Calculated properties

Task: estimate the PBE result for InGa<sub>2</sub>Al<sub>2</sub>As<sub>5</sub> (Cm) (under biaxial strain of -2% in the (001) plane).
Answer: effective mass of electrons 0.05 m_0

Q: What does PBEsol give for Ag<sub>2</sub>Al<sub>2</sub>SeS<sub>3</sub> (C2)?
A: The theoretical energy gap is 1.63 eV.

Task: estimate the PBE0@PBE result for KAu<sub>3</sub>S<sub>2</sub> (C2/m) (uniaxial strain ε = +0.75% along [001]).
Answer: theoretical min. direct gap 2.878 eV

Task: estimate the PBEsol result for Ge<sub>2</sub>BiSb<sub>3</sub>Te<sub>8</sub> (Pm).
Answer: enthalpy of formation -0.01 eV atom⁻¹

Task: estimate the PBEsol result for Hg<sub>6</sub>ZnSeTe<sub>6</sub> (R3m) (uniaxial strain ∥ [0001]: +2%, transverse dimensions constant).
Answer: strain energy per atom 2.929 meV/atom and axial stress under uniaxial loading (tensile positive) 1.446 GPa

Q: What does PET-MAD-S 1.6 (machine-learned potential) give for CHf₂MoN₂ (P3m1)?
A: The enthalpy of formation is -1.27 eV atom⁻¹.

Task: estimate the PBEsol result for CuAu-ordered Ga<sub>2</sub>PAs (remark: doubtful).
Answer: ε<sub>s</sub> 14.2

Q: What does r²SCAN+rVV10 give for Mn<sub>2</sub>SbBr (R3m)?
A: The theoretical energy gap is 0.00 eV.

Q: What does PBE give for α-quartz SiO<sub>2</sub> (P3<sub>2</sub>21) (at p = 10 GPa) (remark: doubtful)?
A: The directionally averaged hole effective mass (harmonic mean) is 3.876 m_0.

Task: estimate the PBEsol result for BeZn<sub>3</sub>S<sub>4</sub> (P3m1).
Answer: effective mass of electrons 0.21 m_0

Q: What does r²SCAN+rVV10 give for In4Sb2STe8 (C2/m)?
A: The enthalpy of formation is -0.34 eV atom⁻¹.

Task: estimate the PET-OMat-S (machine-learned potential) result for Zr<sub>2</sub>CSi (Pmmn).
Answer: enthalpy of formation -0.69 eV atom⁻¹

Task: estimate the r²SCAN+rVV10 result for Hf<sub>2</sub>Si (R-3m) (at the lattice parameters of Ti<sub>2</sub>Si).
Answer: electronic DOS in a window of about ±0.2 eV centered on the Fermi energy 0.267 states/eV per atom

Q: What does revPBE give for Mg<sub>3</sub>InAlO<sub>6</sub> (R3m)?
A: The theoretical energy gap is 1.79 eV.

Task: estimate the PBEsol result for CuMgO₂ (P6̄m2, hexagonal) (ε_biax = +1% in the (0001) plane).
Answer: volume 10.9 Å³/atom

Task: estimate the PBEsol result for tetragonal BaNi<sub>2</sub>As<sub>2</sub> (I4/mmm) (uniaxial strain ε = -2.4% along [110]).
Answer: electronic DOS in a window of about ±0.2 eV centered on the Fermi energy 0.767 states/eV per atom, strain energy per atom 1.670 meV/atom and axial stress under uniaxial loading (tensile positive) -1.219 GPa

Q: What does PBEsol give for BaB<sub>2</sub>ZrO<sub>6</sub> (R-3) (under biaxial strain of -1% in the (0001) plane) (remark: doubtful)?
A: The directionally averaged hole effective mass (harmonic mean) is 4.757 m_0.

Task: estimate the PBEsol result for a sheet of BiSbTe3 (+1% biaxial strain in its plane).
Answer: strain energy per atom 1.431 meV/atom and mean normal membrane stress (tension positive) 0.715 N/m

Q: What does PBE give for Cr<sub>2</sub>F<sub>5</sub> (C2/c) (uniaxial strain ε = -0.75% along [010])?
A: The largest local spin magnetic moment μ<sub>spin</sub> is 3.612 μB, the strain energy per atom is 0.548 meV/atom and the axial stress under uniaxial loading (tensile positive) is -0.987 GPa.
In experiments on unstrained Cr2F5 (C2/c), the ordered moment is 2.66 μB (for Cr, 2 K, neutron powder diffraction).

Task: estimate the PBEsol result for TiMoRu6 (P-6m2) (+0.8% biaxial strain in the (11-20) plane).
Answer: ε<sub>zz</sub> (z normal to the (11-20) plane) -0.742 %

Task: estimate the revPBE result for beta-NaFeO2-type ZnGeN<sub>2</sub>.
Answer: theoretical min. direct gap 1.933 eV
Measurements on it find a band gap of 3.3 eV (orthorhombic).

Task: estimate the MACE-MPA-0 (machine-learned potential) result for NaCu<sub>7</sub>O<sub>4</sub> (C2/m).
Answer: frequency of the lowest Γ-point optical mode (negative values denote imaginary frequencies) 37.18 1/cm

Task: estimate the MACE-MPA-0 (machine-learned potential) result for CsCl-type TiRu (under biaxial strain of +3.6% in the (111) plane).
Answer: volume 15.1 Å³/atom
Experiment gives unstrained TiRu (Pm-3m) a volume of 14.47 Å³/atom (diffraction).

Q: What does LDA give for SnGe<sub>6</sub>C (P3m1)?
A: The electronic DOS in a window of about ±0.2 eV centered on the Fermi energy is 0.046 states/eV per atom.